MgAl2S4 [I-4] was studied in hybrid DFT (HSE06), where its calculated band gap equals 4.44 eV. In experiments on MgAl2S4 (Pnma), the band gap is 4.33 eV (single crystal, 13 K, optical absorption).
Within the RPA on formation and cohesion (on r2SCAN's orbitals), CsGa2 [P21/m] is found to have a formation energy by the RPA of -0.099 eV per atom.
Mg30NbVO32 [P4/mmm] was studied in r2SCAN+DMFT at 600 K, where its magnetic ions' share of the states at the poorer edge of the gap by DMFT, taken as 0 if there is no gap or a wide band sets it equals 76 %.
Within DFT (r2SCAN), Ti2MoIr [Fm-3m] is found to have a shear modulus of 91 GPa and a Young's modulus of 240 GPa.
Hf3RuRh4 [Pbam] was studied in DFT (PBEsol), where its volume equals 15.8 Å³/atom.
Within DFT (r2SCAN), the Fe4O5 (012) surface [Cmcm] is found to have a surface energy of 1.25 J/m2.
CuV6O15 [Cm] was studied in r2SCAN+U, where its volume equals 12.0 Å³/atom.
Within DFT (r2SCAN), Sr3Rh4Pb13 [Pm-3n] is found to have a density of 10.56 g/cm³, an energy above competing phases of -16 meV/atom, a cohesive energy of 3.56 eV/atom and a states at Fermi level of 0.46 per eV per atom.